Simulation summary

With r2SCAN+rVV10, we obtain for Si2Sb2Te [Cmc21] a formation energy of 0.13 eV/atom.
Calculations on Rb<sub>3</sub>Y<sub>2</sub>(AsO<sub>4</sub>)<sub>3</sub> [C2] (without spin polarization) with DFT (r2SCAN) yield a formation energy of -2.32 eV/atom.
Calculations on Sr4Be4Si19 [I-43m] with DFT (r2SCAN) yield a formation energy of -0.15 eV/atom.
With r2SCAN+U, we obtain for layered Li<sub>2</sub>MnO<sub>3</sub> [C2/m] a formation energy of -2.20 eV/atom. When it is measured, the formation enthalpy is -1230 kJ/mol (powder, quoted experimental value).